Calculated properties

MgBe7S5Se3 (P3m1)
functional: DD-r²SCANH
computed lowest direct band-gap energy E_dir: 5.101 eV
median of the energy distribution of optical transitions: 8.733 eV

TiBr2Cl (Amm2)
functional: rev-vdW-DF2
remark: doubtful: the gap is so narrow that the bands may be crossed or inverted
computed lowest direct band-gap energy E_dir: 0.087 eV

Na2InBO4 (I-4)
functional: HSE06
computed lowest direct band-gap energy E_dir: 4.440 eV
hole effective mass (harmonic mean over directions): 2.836 m_e

MgZnO2 (C2/m)
functional: GLLB-SC
computed lowest direct band-gap energy E_dir: 4.194 eV
experiment: MgZnO2 (alloy, P63mc): band gap = 4.5 eV (film)

LiBa4Bi3O12 (Im-3m), uniaxial strain ε = -1% along [111]
functional: B3PW91
computed lowest direct band-gap energy E_dir: 2.400 eV

Mg4Zn3CdSe8 (C2), uniaxial strain ε = +1.5% along [001]
functional: mBJ
computed lowest direct band-gap energy E_dir: 3.154 eV

AgAuZnSiS4 (I-4), +2% biaxial (001) strain at constant perpendicular cell length
functional: B1WC
computed lowest direct band-gap energy E_dir: 1.734 eV

RhSBr (P3m1)
functional: HSE06
computed lowest direct band-gap energy E_dir: 2.350 eV